DFT results

We ran SevenNet-l3i5 (machine-learned potential) on ordered Zn$_{0.5}$Cd$_{0.5}$S$_2$ (P2$_1$/c) and found that its bulk modulus is 57 GPa.
When MoWIr2Co4 (Amm2) is calculated with mBEEF (remark: doubtful: it includes the strain energy of another functional's geometry), the formation energy is -0.1 eV per atom.
We ran PET-OMat-S (machine-learned potential) on AlPu$_3$ (P4mm) (+3.6% biaxial strain in the (001) plane, other dimensions held) (remark: doubtful) and found that its energy relative to the unstrained cell is -41.98 meV/atom and its mean in-plane stress, positive in tension is 0.584 GPa.
When SnPd$_2$U$_2$ (P4/mbm) is calculated with GGA-PBEsol, the density of states within about 0.2 eV of the Fermi level is 3.042 states/eV per atom, the spin polarisation near the Fermi level is 75.83 % and the largest spin moment on one atom is 1.841 μB. In the lab, it shows an ordered moment of 2 μB (for U, 10 K, neutron diffraction).
When Cl (Fmmm) is calculated with r²SCAN0, the calculated band gap is 4.4 eV.
We ran TPSS on YCuSi (P4/nmm) (at 6 GPa) and found that its density of states within about 0.2 eV of the Fermi level is 0.382 states/eV per atom.
We ran r²SCAN on GaMn$_2$VO$_6$ (R3) (+1.6% biaxial strain in the (0001) plane) and found that its net magnetic moment is 1.0 μB per atom.
We ran rev-vdW-DF2 on Sc$_2$Si$_4$O$_{11}$ (P-1) and found that its formation energy is -3.1 eV per atom.
We ran r²SCAN on PTlF6 (R-3) and found that its hole mass (harmonic mean over directions) is 4.171 m_e.
When Cr$_3$V$_3$Sb$_2$ (R32) (on the lattice of V3Mo3Sb2) is calculated with r²SCAN (remark: doubtful), the density of states within about 0.2 eV of the Fermi level is 0.687 states/eV per atom, the spin polarisation near the Fermi level is -9.79 % and the largest spin moment on one atom is 3.061 μB.
We ran GGA-PBEsol on Pd8Se7S (P1) (at 1.5 GPa) and found that its volume is 19 Å³ per atom.
When AlCu$_5$Mn (P4/mmm) (on the lattice of MnAu5Al) is calculated with HSE, the calculated band gap is 0.0 eV.
We ran PBEsol+U on FeRb$_2$O$_4$ (Cmcm) (spins ferromagnetic) and found that its net magnetic moment is 0.3 μB per atom.
We ran GGA-PBEsol on NiMnBa$_2$As$_2$N (P1) (spins parallel) and found that its net magnetic moment is 0.2 μB per atom.
When C5N4 (R3c) (at 2 GPa) is calculated with HSE06+D3, the calculated band gap is 7.2 eV.
We ran rVV10 on C7H5As (Pc) and found that its formation energy is 0.2 eV per atom.